Calculated properties

[PBE] thallium vanadium sulfide (Tl₃VS₄) (space group I-43m, cubic): atomic volume = 28.3 A^3/atom; vs measured: volume = 26.41 Å³/atom (diffraction)